CsK [No. 221], (001) in-plane biaxial strain of -3%, no out-of-plane cell relaxation by PET-OMat-S (machine-learned potential) (remark: without LO-TO splitting) -> highest phonon wavenumber at q = 0 (without LO–TO splitting) 65 cm^-1
TiIrCo2 [No. 123] by PBEsol (remark: without LO-TO splitting) -> highest phonon wavenumber at q = 0 (without LO–TO splitting) 272 cm^-1
tin monosulfide, sheet, both in-plane lattice constants changed by -1.5% by r2SCAN (remark: doubtful: it relaxed to a cell whose proportions differ from the given one's by over 8%; without LO-TO splitting) -> highest phonon wavenumber at q = 0 (without LO–TO splitting) 313 cm^-1
Ba3Mg2HgB3O9F3 [No. 146] by SevenNet-0 (machine-learned potential) (remark: without LO-TO splitting) -> highest phonon wavenumber at q = 0 (without LO–TO splitting) 1266 cm^-1
InGaNAs [No. 156] by PET-OMat-S (machine-learned potential) (remark: without LO-TO splitting) -> highest phonon wavenumber at q = 0 (without LO–TO splitting) 507 cm^-1
HfTaTi2O8 [No. 47] by PET-OMat-S (machine-learned potential) (remark: without LO-TO splitting) -> highest phonon wavenumber at q = 0 (without LO–TO splitting) 791 cm^-1
Zn3SeTe2 [I-4m2] by LDA (remark: without LO-TO splitting) -> highest phonon wavenumber at q = 0 (without LO–TO splitting) 219 cm^-1
CsCl-type AlPd by revPBE (remark: without LO-TO splitting) -> highest phonon wavenumber at q = 0 (without LO–TO splitting) 221 cm^-1
cubic aluminum arsenide by r2SCAN (remark: without LO-TO splitting) -> highest phonon wavenumber at q = 0 (without LO–TO splitting) 359 cm^-1; vs experimental value: highest zone-centre phonon 363 cm⁻¹ (zinc blende, Raman)
PdSb4 [No. 68] by PET-OMat-S (machine-learned potential) (remark: without LO-TO splitting) -> highest phonon wavenumber at q = 0 (without LO–TO splitting) 117 cm^-1
cooperite (platinum(II) sulfide) by PET-MAD-S 1.6 (machine-learned potential) (remark: without LO-TO splitting) -> highest phonon wavenumber at q = 0 (without LO–TO splitting) 475 cm^-1
K2PdPbO4 [No. 119] by SevenNet-0 (machine-learned potential) (remark: without LO-TO splitting) -> highest phonon wavenumber at q = 0 (without LO–TO splitting) 511 cm^-1